Compound, Space group, System, Theory, Result, experimental value
HoMgSn, I4/mmm, -, r2SCAN meta-GGA, density of states within about 0.2 eV of the Fermi level 1.388 states/eV per atom; spin polarisation near the Fermi level -77.18 %; largest spin moment on one atom 3.920 μB, "ordered moment = 9.86 μB (for Ho, 2 K, neutron powder diffraction)"
AuIn2Pd2, P4/mbm, "(100) slab, 7.4 Å film", r2SCAN meta-GGA, density of states within about 0.2 eV of the Fermi level 0.361 states/eV per atom, -
ScZr2Bi, Cmcm, "(010) surface, 10.4 Å film", HSE06 hybrid DFT, density of states within about 0.2 eV of the Fermi level 0.919 states/eV per atom, -
BIr, P-6m2, -, r2SCAN+SOC, density of states within about 0.2 eV of the Fermi level 0.364 states/eV per atom; mean Fermi velocity 4.217 10⁵ m/s, -
MnSbTe, P3m1, "2D sheet, 1 layer", r2SCAN+rVV10, density of states within about 0.2 eV of the Fermi level 0.420 states/eV per atom; spin polarisation near the Fermi level 11.64 %; largest spin moment on one atom 3.450 μB, -
Co5FeNi2, I4/mmm, "(100) slab, 5.2 Å film", r2SCAN meta-GGA, density of states within about 0.2 eV of the Fermi level 0.791 states/eV per atom; spin polarisation near the Fermi level -63.85 %; largest spin moment on one atom 3.192 μB, -
SrNi4P2, -, "(001) film, about 9 Å thick (on the ordered crystal's own axes), with Ba for the outermost Sr", N12, density of states within about 0.2 eV of the Fermi level 0.908 states/eV per atom, -
Sb2SiZr6, P-62m, "(10-10) slab, 19.5 Å film", r2SCAN meta-GGA, density of states within about 0.2 eV of the Fermi level 0.588 states/eV per atom, -
PtS2Se2Ta, Cm, "2D sheet, 1 layer", BEEF-vdW, density of states within about 0.2 eV of the Fermi level 0.698 states/eV per atom, -
Pd3Pt4Ru, I4/mmm, -, DFT (PBEsol), density of states within about 0.2 eV of the Fermi level 1.530 states/eV per atom; shear modulus (Hill average) 93.95 GPa; Young's modulus (Hill average) 251.8 GPa; elastic constant C11 351.8 GPa; elastic constant C12 225.4 GPa; elastic constant C13 216.8 GPa, -
LaNiSb, P63/mmc, -, r2SCAN meta-GGA, density of states within about 0.2 eV of the Fermi level 0.425 states/eV per atom, -
AgCo4Se8, F-43m, "(001) slab, 5.0 Å film", r2SCAN meta-GGA, density of states within about 0.2 eV of the Fermi level 0.887 states/eV per atom, -
AlCu2, P-3m1, -, DFT-LDA, density of states within about 0.2 eV of the Fermi level 0.219 states/eV per atom, -
CoSb2Y, P4/nmm, "(100) slab, 8.5 Å film", HSE06 hybrid DFT, density of states within about 0.2 eV of the Fermi level 0.289 states/eV per atom; spin polarisation near the Fermi level -16.33 %; largest spin moment on one atom 1.785 μB, -
AgAuCu2Sn2, Cmcm, "(010) slab, 18.9 Å film", r2SCAN+SOC, density of states within about 0.2 eV of the Fermi level 0.327 states/eV per atom, -
Al2Ge2Sr3, Immm, -, optB88-vdW, density of states within about 0.2 eV of the Fermi level 0.275 states/eV per atom, -